LiCoO2 (Fd-3m)
functional: r²SCAN+U, quasi-harmonic to first order
α_V/3 (300 K, r2SCAN+U): 9.9 ppm/°C
linear expansion coefficient α averaged over 300–1000 K using r2SCAN with a Hubbard U correction: 12.3 ppm/°C
r2SCAN+U Grüneisen parameter γ at 300 K: 1.38
isochoric thermal pressure coefficient γ_V at 300 K from r2SCAN with a Hubbard U correction: 4.99 MPa/K
experiment: LiCoO2 (R-3m): linear thermal expansion coefficient 13 10⁻⁶/K (polycrystal, 95% dense, 323 to 673 K, dilatometry)